Simulation summary

[DFT (PBEsol)] α-Nb2C (space group Pnma): mean atomic volume = 13.8 Å3/atom
[PBE0] As1 S4 Tl3 (space group Pnma): mean atomic volume = 29.7 Å3/atom [measured: volume 27.39 Å³/atom (diffraction)]
[MS2] α-BeH2 (space group Ibam): mean atomic volume = 7.7 Å3/atom [measured: volume 8.09 Å³/atom (diffraction)]
[HSE06+D3] rock-salt KBr (space group Fm-3m): mean atomic volume = 34.1 Å3/atom [measured: volume 35.69 Å³/atom (diffraction)]
[r²SCAN+D4] Br2 Hg3 Se2 (space group C2/m): mean atomic volume = 29.4 Å3/atom [measured: volume 28.79 Å³/atom (diffraction)]
[r²SCAN+rVV10] monoclinic Ga2Se3: mean atomic volume = 24.6 Å3/atom [measured: volume 24.56 Å³/atom (diffraction)]
[BEEF-vdW] Hf2SnC MAX phase: mean atomic volume = 17.6 Å3/atom
[AM05] cerium ruthenium silicide CeRu2Si2 (space group I4/mmm): mean atomic volume = 16.5 Å3/atom [measured: volume 17.15 Å³/atom (diffraction)]